At the HSE06+D3 level, marcasite-type RuP2 (Pnnm) shows a mean atomic volume of 14 Å³ per atom. Measurements on it find a volume of 14.42 Å³/atom (diffraction).
According to BLYP, Heusler Co2FeSi has a mean atomic volume of 12 Å³ per atom.
At the HSE06+D3 level, monoclinic lanthanum calcium oxyborate (Cm, no. 8) shows a mean atomic volume of 13 Å³ per atom. In the lab, Ca4LaO(BO3)3 (Cm) shows a volume of 13.01 Å³/atom (diffraction).
At the SCAN level, lanthanum zirconate pyrochlore shows a mean atomic volume of 14 Å³ per atom. Experiment gives it a volume of 14.35 Å³/atom (diffraction).
At the r²SCAN level, orthorhombic CsGeB3O7 (Pna2_1, no. 33) shows a mean atomic volume of 14 Å³ per atom. Experiment gives it a volume of 13.69 Å³/atom (293 K, diffraction).
According to GGA-PBEsol, cubic HoPt3 (Pm-3m, no. 221) has a mean atomic volume of 17 Å³ per atom. As measured, it has a volume of 16.78 Å³/atom (diffraction).
At the vdW-DF3-opt2 level, CrB (Cmcm) shows a mean atomic volume of 8 Å³ per atom. In experiments on it, the volume is 8.55 Å³/atom (diffraction).
At the GGA-PBE level, orthorhombic CsPbI2Br (Pnma, no. 62) shows a mean atomic volume of 47 Å³ per atom. Measurements on CsPbI2Br (P21/m) find a volume of 48.16 Å³/atom (295 K, diffraction).
At the optB88-vdW level, hexagonal NbCo3 (P6_3mc, no. 186) shows a mean atomic volume of 12 Å³ per atom.
According to r²SCAN, B2 PdAl (Pm-3m, no. 221) has a mean atomic volume of 14 Å³ per atom.
At the GGA-PBEsol level, alpha-copper gallium oxide shows a mean atomic volume of 11 Å³ per atom. Experiment gives it a volume of 11.32 Å³/atom (diffraction).
According to r²SCAN+rVV10, zinc-blende copper(I) bromide has a mean atomic volume of 22 Å³ per atom. In the lab, CuBr (F-43m) shows a volume of 23.03 Å³/atom (diffraction).
At the PBE+D3 level, orthorhombic ZrPd (Cmcm, no. 63) shows a mean atomic volume of 18 Å³ per atom.
According to vdW-DF2, Heusler Pd2MnSn has a mean atomic volume of 18 Å³ per atom. Experiment gives Pd2MnSn (Fm-3m) a volume of 16.25 Å³/atom (diffraction).
According to HSEsol, TiAl3-type VPt3 has a mean atomic volume of 14 Å³ per atom. Experiment gives it a volume of 14.36 Å³/atom (diffraction).
At the r²SCAN level, A7 antimony shows a mean atomic volume of 32 Å³ per atom. When it is measured, the volume is 30.21 Å³/atom (299 K, diffraction).
According to HSE, monoclinic Na2Zn3(SeO3)4 (C2/c, no. 15) has a mean atomic volume of 15 Å³ per atom. When Na2Zn3(SeO3)4 (C2/c) is measured, the volume is 14.16 Å³/atom (293 K, diffraction).
At the PBE0 level, rhombohedral bismuth (R-3m, no. 166) shows a mean atomic volume of 36 Å³ per atom. As measured, it has a volume of 35.38 Å³/atom (diffraction).
At the HSE level, orthorhombic KV4O10 (Cmcm, no. 63) shows a mean atomic volume of 13 Å³ per atom. When KV4O10 (Cmcm) is measured, the volume is 13.26 Å³/atom (diffraction).
At the r²SCAN level, orthorhombic iron(II) sulfate (Pnma, no. 62) shows a mean atomic volume of 12 Å³ per atom. Measurements on it find a volume of 11.81 Å³/atom (293 K, diffraction).
According to r²SCAN0, BaY2ZnO5 (Pnma) has a mean atomic volume of 14 Å³ per atom. In experiments on it, the volume is 13.81 Å³/atom (diffraction).
According to BEEF-vdW, K2EuSiSe5 (P21/c) has a mean atomic volume of 30 Å³ per atom. Measurements on it find a volume of 28.44 Å³/atom (171 K, diffraction).
At the vdW-DF-cx level, B2 YRh (Pm-3m) shows a mean atomic volume of 19 Å³ per atom. As measured, it has a volume of 19.77 Å³/atom (diffraction).
According to LAK, α-spodumene (LiAlSi2O6) has a mean atomic volume of 10 Å³ per atom. In the lab, it shows a volume of 9.71 Å³/atom (293 K, diffraction).